formula	space group	case	theory	remark	result	experiment
BNO4	I-4, tetragonal	-	DFT-PBEsol	-	shear modulus (Hill average) 97.43 GPa; Young's modulus (Hill average) 230.4 GPa; elastic constant C11 245.1 GPa; elastic constant C12 -7.83 GPa; elastic constant C13 103.2 GPa	-
MgCo3O4	Amm2, orthorhombic	-	DFT-r2SCAN	not the ground state	formation energy -1.55 eV per atom	-
ordered VGe0.25Sn0.75	Cm, monoclinic	-	WC	-	density of states within about 0.2 eV of the Fermi level 0.926 states/eV per atom	-
4H-carborundum	P63mc, hexagonal	P63mc configuration 2 prior to optimization	rev-vdW-DF2	-	volume 10.4 Å³ per atom	SiC (24-layer polytype, R3m): volume 10.37 Å³/atom (diffraction)
Sc2Ge2Te5	P-3m1, trigonal	-	rev-vdW-DF2	-	hole mass (harmonic mean over directions) 0.762 m_e	-
MoGeSi	I4mm	-	DFT-PBEsol	-	elastic constant C33 432.5 GPa; elastic constant C44 181.2 GPa	-
LiAlH4	P-43m	+0.75% biaxial strain in the (110) plane	DFT-PBEsol	-	density 0.974 g/cm³; mean distance to the nearest neighbour 1.667 Å; shortest distance from Li to its first shell of neighbours 1.846 Å; longest distance from Li to its first shell of neighbours 1.848 Å; strain normal to the (110) plane -0.809 %	unstrained LiAlH4 (P21/c): density 0.917 g/cm³ (relative density)
Ba4PbSn5O15	P4/mmm, tetragonal	-	DFT-PBE	-	formation energy -1.96 eV per atom	-
Mg2Zn3O5	R3m	at 4.5 GPa	rigid-ion Morse (force field)	-	volume 11.5 Å³ per atom	-
Hf2ZrGeO8	Amm2, orthorhombic	-	DFT-PBEsol	-	density 8.355 g/cm³; mean distance to the nearest neighbour 1.957 Å; lattice constant a 3.567 Å; lattice constant b 6.867 Å; lattice constant c 10.53 Å; mean distance from the Ge site to its 4 nearest neighbours 1.901 Å	-
Pb3HfNb2O9	Cmmm	-	SevenNet-0 (machine-learned potential)	-	formation energy -2.15 eV per atom	-
MgCd2SeTe2	Cm	-	DFT-PBEsol	-	mean electron effective mass 0.10 electron masses	-